First-principles data

When Bi3SbSeTe5 in R3m is calculated with HSE06+D3(BJ), the calculated widest gap near the Fermi level is 0.531 eV and the calculated gap between filled and empty levels is 0.531 eV.
We ran DFT-LDA on α-MoNiO4 and found that its calculated widest gap near the Fermi level is 0.798 eV and its calculated gap between filled and empty levels is 0.798 eV. Experimentally, it has a band gap of 2.35 eV (monoclinic alpha-MoNiO4, powder, UV-Vis absorption).
We ran PBE0 on an antimony atom occupying a silicon lattice site (SbSi) (site 2 of 2) in BeMgSi2P4 in I-4 (1/10 substitution) and found that its calculated widest gap near the Fermi level is 1.406 eV, its calculated gap between filled and empty levels is 0.189 eV, its net spin moment of the cell is 1 μB and its largest spin moment on one atom is 0.096 μB.
We ran N12-SX on Ga6In2As3Sb5 in Fmm2 and found that its calculated widest gap near the Fermi level is 0.532 eV and its calculated gap between filled and empty levels is 0.532 eV.
We ran HSE06 hybrid DFT on a neutral Pu-on-Na antisite (site 2 of 3) in Na5PuO6 in C2/m (36-atom cell) and found that its calculated widest gap near the Fermi level is 1.951 eV, its calculated gap between filled and empty levels is 1.951 eV, its net spin moment of the cell is 10 μB and its largest spin moment on one atom is 2.979 μB.
We ran HISS on an iron atom occupying a tin lattice site (FeSn) (3-fold site) in Sn3O4 in P21/c (1/12 substitution) and found that its calculated widest gap near the Fermi level is 2.481 eV, its calculated gap between filled and empty levels is 2.481 eV, its net spin moment of the cell is 4 μB and its largest spin moment on one atom is 3.378 μB. In the lab, Sn3O4 (P21/c) shows a band gap of 2.46 eV (powder, nanostructure, UV-vis diffuse reflectance).
When a neutral cadmium self-interstitial (Cd_i) in HgCd2MgTe4 in I-42m (cell size N_atoms = 40) is calculated with r2SCAN+D3(BJ), the calculated widest gap near the Fermi level is 0.987 eV and the calculated gap between filled and empty levels is 0.390 eV.
We ran HSE12 on I substituting for Te in SbGaS2Te in Cc (1 in 6) (remark: doubtful) and found that its calculated widest gap near the Fermi level is 1.294 eV and its calculated gap between filled and empty levels is 1.294 eV.